When Cs2PtCl2Br2 in Pmm2 is calculated with r2SCAN (remark: doubtful), the hole mass (harmonic mean over directions) is 4.882 m_e.
We ran r2SCAN on SrZrSb2O8 in Cmmm and found that its hole mass (harmonic mean over directions) is 2.747 m_e, its shear modulus (Hill average) is 77.03 GPa, its Young's modulus (Hill average) is 200.6 GPa, its Poisson's ratio (Hill average) is 0.302, its longitudinal speed of sound in a polycrystal is 6.895 km/s and its transverse speed of sound in a polycrystal is 3.672 km/s.
When an isolated sheet of Pb2CdO2I2 in C2/m (2-layer stack) is calculated with rVV10, the hole mass (harmonic mean over directions) is 1.195 m_e.
When ordered In0.5Al0.5Cl3 in C2 is calculated with rVV10, the hole mass (harmonic mean over directions) is 2.071 m_e, the shear modulus (Hill average) is 9.96 GPa, the Young's modulus (Hill average) is 25.63 GPa and the Poisson's ratio (Hill average) is 0.287.
When CsPbBiCl6 in P312 is calculated with r2SCAN+rVV10, the hole mass (harmonic mean over directions) is 7.678 m_e.
When Cd6Te4SSe in Cm is calculated with PBEsol, the hole mass (harmonic mean over directions) is 0.165 m_e and the energy of mixing from Cd6S5Se and Cd6Te5Se in the Cm structure is 10.81 meV/atom.
When HfTi3Ni4Si4 in P-43m is calculated with PBEsol, the hole mass (harmonic mean over directions) is 1.046 m_e, the shear modulus (Hill average) is 98.35 GPa, the Young's modulus (Hill average) is 247.2 GPa, the highest zone-centre vibration of the computed cell is 383.1 cm⁻¹, the energy of mixing from TiNiSi and HfNiSi in the F-43m structure is 11.17 meV/atom and the Poisson's ratio (Hill average) is 0.257.
We ran MS-PBEl on Ti2OsRu3Si2 in Pn-3m (remark: doubtful: the gap is so narrow that the bands may be inverted) and found that its hole mass (harmonic mean over directions) is 0.238 m_e.
We ran HSE06 on Cd3HgSe2S2 in Amm2 and found that its hole mass (harmonic mean over directions) is 0.260 m_e and its energy of mixing from Cd3HgS4 and Cd3HgSe4 in the Amm2 structure is 5.790 meV/atom.
We ran r2SCAN on ZnP2 in Pna21 (remark: doubtful) and found that its hole mass (harmonic mean over directions) is 0.414 m_e. In experiments on ZnP2 (P21/c), the hole mass is 4.27 m_e (along a, exciton reflectivity and transmission spectra).
We ran LDA on Ba2SiS4 in Ama2 and found that its hole mass (harmonic mean over directions) is 1.166 m_e.
When Na3LiB4C4 in P-6m2 is calculated with HSEsol, the hole mass (harmonic mean over directions) is 0.325 m_e, the shear modulus (Hill average) is 116.5 GPa, the Young's modulus (Hill average) is 277.8 GPa, the elastic constant C11 is 555.5 GPa, the elastic constant C12 is 83.57 GPa and the elastic constant C13 is 0.56 GPa.
When MgHg2ZnSe4 in I-42m is calculated with AM05, the hole mass (harmonic mean over directions) is 0.135 m_e and the energy of mixing from Hg3ZnSe4 and Mg3ZnSe4 in the I-42m structure is 5.224 meV/atom.
We ran mBJ on Y3GaAl3N7 in Cm (remark: doubtful) and found that its hole mass (harmonic mean over directions) is 3.640 m_e.
When Ba3SiS3O2 in Cmm2 is calculated with PBEsol+D4 (remark: doubtful), the hole mass (harmonic mean over directions) is 0.623 m_e.
We ran r2SCAN on LiTl2GaF6 in P-3m1 (remark: doubtful) and found that its hole mass (harmonic mean over directions) is 1.673 m_e.
When RaCaScSbO6 in F-43m is calculated with revTPSS (remark: doubtful), the hole mass (harmonic mean over directions) is 1.212 m_e.
When ordered AlP0.8As0.2 in Cm is calculated with r2SCAN+D4, the hole mass (harmonic mean over directions) is 0.384 m_e.
When Rb2TeO2F4 in C2/m is calculated with r2SCAN+D4 (remark: doubtful), the hole mass (harmonic mean over directions) is 4.367 m_e.
When CsCNSe in Pnma is calculated with SCAN+rVV10 (remark: doubtful), the hole mass (harmonic mean over directions) is 3.139 m_e.
We ran r2SCAN+rVV10 on an isolated sheet of CaPb2Br6 in C2/m (2-layer stack) (remark: doubtful) and found that its hole mass (harmonic mean over directions) is 2.309 m_e.
When Cs2PdS2 in Immm is calculated with LDA, the hole mass (harmonic mean over directions) is 0.932 m_e, the shear modulus (Hill average) is 16.01 GPa, the Young's modulus (Hill average) is 42.55 GPa, the Poisson's ratio (Hill average) is 0.329 and the longitudinal speed of sound in a polycrystal is 3.407 km/s.
We ran LDA on YPSe4 in P-1 (remark: doubtful) and found that its hole mass (harmonic mean over directions) is 1.091 m_e.
We ran r2SCAN on Li3Lu3SeS5 in Cm and found that its hole mass (harmonic mean over directions) is 0.826 m_e, its shear modulus (Hill average) is 33.83 GPa, its Young's modulus (Hill average) is 83.62 GPa, its energy of mixing from LiLuS2 and LiLuSe2 in the R-3m structure is 3.603 meV/atom, its Poisson's ratio (Hill average) is 0.236 and its longitudinal speed of sound in a polycrystal is 4.229 km/s.